Computed values

* alpha-SnO [P4/nmm], +1% biaxial strain in the (001) plane: PBE+D3(BJ) lattice constant a 3.875 Å, lattice constant c 4.726 Å, density 6.303 g/cm³, mean distance to the nearest neighbour 2.251 Å, shortest distance from Sn to its first shell of neighbours 2.251 Å, longest distance from Sn to its first shell of neighbours 2.251 Å [experiment: unstrained SnO (P4/nmm): a = 3.799, c = 4.841 Å (diffraction); unstrained SnO (tetragonal, P4/nmm): density = 6.446 g/cm³ (273 K)]
* GaAlNSb [Pmm2]: PBEsol density of states at the Fermi level 0.312 states/eV per atom, mean Fermi velocity 7.708 10⁵ m/s
* orthorhombic LuO6Sc2Y [Imm2]: PBEsol formation energy -3.5 eV per atom
* cubic HfO6Pb2Ti [Fm-3m], (001) plane strained biaxially by -1%: LDA hole mass (harmonic mean over directions) 0.411 m_e, energy relative to the unstrained cell 3.537 meV/atom, mean in-plane stress, positive in tension -4.219 GPa
* tetragonal Al5NiW2 [P4/mmm]: EAM (force field) (remark: without LO-TO splitting) highest zone-center phonon frequency 297 cm⁻¹
* tetragonal AgCsMgSe2 [P-4m2]: LDA mean electron effective mass 0.11 electron masses
* orthorhombic Hf2N4NbZr [Cmmm]: PBEsol density 11.02 g/cm³, mean distance to the nearest neighbour 2.236 Å, lattice constant a 6.326 Å, lattice constant b 8.969 Å, lattice constant c 3.173 Å, mean distance from the Hf site to its 6 nearest neighbours 2.241 Å
* langasite-type Ba3Ga3O14Si2Ta: LDA volume 14 Å³ per atom [experiment: volume = 14.17 Å³/atom (298 K, diffraction)]
* 4H-S2Sn [P6_3mc], +1.6% (0001) biaxial strain, out-of-plane dimension fixed: PBE+D3(BJ) mean distance to the nearest neighbour 2.600 Å, shortest distance from S to its first shell of neighbours 2.600 Å, longest distance from S to its first shell of neighbours 2.601 Å
* triclinic Se5Te4 [P1], P1-ordered, unlike-pair fraction 44%: PBE+D3 (remark: doubtful: it includes the strain energy of another functional's geometry) formation energy 0.0 eV per atom
* monoclinic MgSb2 [P2_1/m]: LAK density of states within about 0.4 eV of the Fermi level 0.320 states/eV per atom
* rhombohedral Al2CdLi4Pd [R3m]: PBE formation energy -0.4 eV per atom
* rhombohedral Ga3InO6 [R-3], R-3-ordered, unlike-pair fraction 12%: SevenNet-l3i5 (machine-learned potential) energy relative to the R3 order 2.492 meV/atom
* InSn [Cmme]: rev-vdW-DF2 (remark: without LO-TO splitting) highest zone-center phonon frequency 84 cm⁻¹
* tetragonal O6SnWYb [P4mm]: r2SCAN density of states within about 0.2 eV of the Fermi level 0.641 states/eV per atom
* hexagonal MoSSe [P-6m2], -1.5% [11-20] uniaxial strain: LDA (remark: doubtful) mean electron effective mass 0.50 electron masses